With PET-OMAD-S (machine-learned potential), we obtain for AsLi₃ (space group P6₃/mmc) a mean atomic volume of 15.7 Å3/atom. In the lab, it shows a volume of 16.27 Å³/atom (diffraction).
Calculations on CsK2Bi (space group Fm-3m) (on the lattice of CsK2Sb) with DD-RSH-CAM yield a theoretical band gap Eg of 1.13 eV.
Calculations on PbS₂Sr (space group P4/mmm) with DFT-r2SCAN (remark: doubtful: it includes the strain energy of another functional's geometry) yield a heat of formation of -1.59 eV/atom.
With DFT-PBEsol, we obtain for Cl₂I₄Rb₂Ti (space group C2/m) a polycrystalline transverse sound velocity of 1.159 km s⁻¹ and a Debye temperature from elastic wave velocities of 118.0 K.
Calculations on ordered Cd₀.₂₅Zn₀.₇₅Se₀.₂₅Te₀.₂₅S₀.₅ (space group Amm2) with DFT-PBEsol yield a longitudinal sound velocity vl (polycrystalline) of 4.313 km s⁻¹, a polycrystalline transverse sound velocity of 2.203 km s⁻¹ and a Debye temperature from elastic wave velocities of 256.9 K.
With DFT-PBEsol, we obtain for B₃BiP₂ (space group P3m1) a heat of formation of 0.20 eV/atom.
With DFT-PBEsol, we obtain for MgZr4InC2 (space group P-6m2) a lowest ω_opt(Γ) (< 0 if imaginary) of 41.42 1/cm.
Calculations on ordered P₂Se₀.₇₅S₀.₂₅ (space group P1) with r2SCAN+D4+SOC (remark: doubtful: it includes the strain energy of another functional's geometry) yield an enthalpy of mixing ΔH_mix from the C2/m end members P₂Se and P₂S of 0.307 meV/atom.
With DFT-PBEsol, we obtain for ordered Cd₀.₂Hg₀.₈Se₀.₂Te₀.₈ (space group R3m) (+4.5% biaxial (112̄0) strain at constant perpendicular cell length) (remark: without LO-TO splitting) a maximum zone-center phonon frequency (no LO-TO splitting) of 151 1/cm.
With MACE-MPA-0 (machine-learned potential), we obtain for MoP (space group P6̄m2) (strained +2.25% in shear between [112̄0] and [11̄00]) (remark: without LO-TO splitting) a maximum zone-center phonon frequency (no LO-TO splitting) of 231 1/cm. As measured, unstrained MoP (P-6m2) has a highest zone-centre phonon of 409 cm⁻¹ (single crystal, Raman at room temperature).
With DFT-HSE06, we obtain for MgNi₂Zr (space group P4/mmm) a theoretical band gap Eg of 0.00 eV.
With EAM (force field), we obtain for AgCu (space group R3̄m) a mean atomic volume of 14.9 Å3/atom.
With DFT-r2SCAN, we obtain for Ca₂MnO₃ (space group P3̄m1) (remark: without LO-TO splitting) a maximum zone-center phonon frequency (no LO-TO splitting) of 521 1/cm.
With DFT-PBEsol, we obtain for ordered Sn₀.₁₂₅Si₀.₈₇₅ (space group P3m1) (remark: without LO-TO splitting) a maximum zone-center phonon frequency (no LO-TO splitting) of 483 1/cm.
With mBJ, we obtain for AsNO (space group P4̄) (at the lattice parameters of PNO) a theoretical lowest direct band-gap energy E_dir of 3.987 eV.
Calculations on ordered RuRh₂In₂.₅Ga₀.₅ (space group I4mm) (+3% strain along [110], no Poisson relaxation) with DFT-r2SCAN yield a mean nearest-neighbour (NN) spacing of 2.743 Å, a shortest Ga nearest-neighbour distance of 2.670 Å and a longest center-to-vertex distance in the Ga coordination polyhedron of 3.273 Å.